DFT (PBEsol) run on PbCdTe2 [P3m1] finished: V/N = 39.5 Å³/atom
SevenNet-l3i5 (machine-learned potential) run on cubic SmO [Fm3̄m], 12 GPa finished: V/N = 14.2 Å³/atom; vs experiment: SmO (Fm-3m) at ambient pressure: volume = 15.52 Å³/atom (diffraction)
MACE-MPA-0+D3(BJ) (machine-learned potential) run on monoclinic RbK₅Br₆ [C2/m] finished: V/N = 36.1 Å³/atom
DFT (PBEsol) run on Mn2TeSe [R-3m] finished: V/N = 20.3 Å³/atom